GeSe [Cmcm] by the RPA on two polymorphs (on r2SCAN's orbitals) → energy above the other polymorph in the random phase approximation 75 meV/atom
CuGeO₃ [P1̄] by r2SCAN+U+rVV10 → bulk modulus 105 GPa [measured: CuGeO3 (Pmma): bulk modulus 40 GPa (energy-dispersive synchrotron X-ray diffraction)]